First-principles data

Calculations on Zr₃Te₂ in I4/mmm, no. 139 with mBEEF yield an electronic density of states near the Fermi level (within about 0.4 eV) of 0.669 states/eV per atom.
Calculations on ordered TaW₀.₅Mo₂.₅ in Fmmm, no. 69 with HSE06 yield a mean atomic volume of 16.0 A^3/atom.
With PBEsol, we obtain for Ta substituting for Nb in Nb2VAu in P4/mmm (6.25% Ta) an electronic density of states near the Fermi level (within about 0.4 eV) of 0.944 states/eV per atom.
With PBEsol+DMFT, we obtain for Ni₄PtMn₃ in Cmmm, no. 65 a maximum PM-phase persistent d-shell moment of 3.653 μB and a largest instantaneous d-electron local moment of 3.791 μB.
Calculations on a (100)-oriented Zr₃Se₂ surface in I4/mmm, no. 139 (5.5 Å thick) with r2SCAN yield a mean nearest-neighbour distance of 2.697 Å, a geometric slab thickness excluding atomic radii of 3.908 Å and a minimum interatomic distance of 2.643 Å.
With r2SCAN, we obtain for IrRu₅Ti₈ in P1, no. 1 a D_calc of 8.722 g/cc, a mean nearest-neighbour distance of 2.645 Å, an a-axis lattice constant of 5.329 Å, a b lattice parameter of 6.907 Å, a c lattice constant of 6.909 Å and a mean nearest-neighbour (NN) distance of iridium for a coordination number of 8 of 2.683 Å.
Calculations on a neutral Au-on-Mg antisite (Au_Mg) in AuMgF₅ in P1̄, no. 2 (28-atom cell, chemical potentials of the pure elements) with r2SCAN yield a defect formation energy of 9.02 eV.
With r2SCAN-L, we obtain for Ag₂V₄O₁₁ (silver vanadium oxide) in P1̄, no. 2 a calculated largest energy gap near the Fermi level of 0.934 eV and a calculated HOMO-LUMO gap of 0.934 eV. In experiments on Ag2V4O11 (C2/m), the band gap is 2.1 eV (nanostructure, UV-vis absorption).
With HSE06, we obtain for ordered Sn₀.₂₅Ge₀.₅Si₀.₂₅C in I4̄, no. 82 a calculated E_g of 2.37 eV.
Calculations on Fe-site Co (Co_Fe) (site 2 of 2) in Al₄Fe₈U in I4/mmm, no. 139 (with 6.25% cobalt) with PBEsol (remark: doubtful: differences from other cells or methods may come from unequal k-meshes, smearings or other settings) yield a relative change in mean atomic volume of -0.111 %.
With rVV10, we obtain for a sheet of ZrSSe in Pmn21 (1 layer) a cleavage energy E_cl of 0.35 J m⁻².
With PBEsol, we obtain for a (100)-oriented RaPo₃ surface in P4/mbm, no. 127 (8.2 Å thick) a valence band maximum below the vacuum level of 4.84 eV.